Computed values

When a (110)-oriented surface of VPd5Cu4 (#123) (8.5 Å thick film) is calculated with DFT (r2SCAN), the calculated energy gap is 0.00 eV. We ran hybrid DFT (HSE06) on an atomically thin sheet of Ag2WSe4 (#121) (1-layer) and found that its calculated energy gap is 1.87 eV. When a (100)-oriented surface of MnCu2Zn6 (#12) (10.5 Å thick film) is calculated with DFT-PBEsol (remark: not the ground state), the calculated energy gap is 0.00 eV. We ran rVV10 on InSe2 (C2/m) and found that its calculated energy gap is 0.00 eV. When NbN (#221) is calculated with TPSS, the calculated energy gap is 0.00 eV. When NbN (Fm-3m) is measured, the band gap is 0 eV (a metal, no gap). When a (101)-oriented surface of VSn2 (#140) (4.1 Å thick film) is calculated with HSEsol, the calculated energy gap is 0.00 eV. When CsCuCdS2 (#67) is calculated with DFT (r2SCAN), the calculated energy gap is 2.42 eV. When Cs2InCrI6 (#225) is calculated with DFT-PBEsol (remark: not the ground state), the calculated energy gap is 0.54 eV.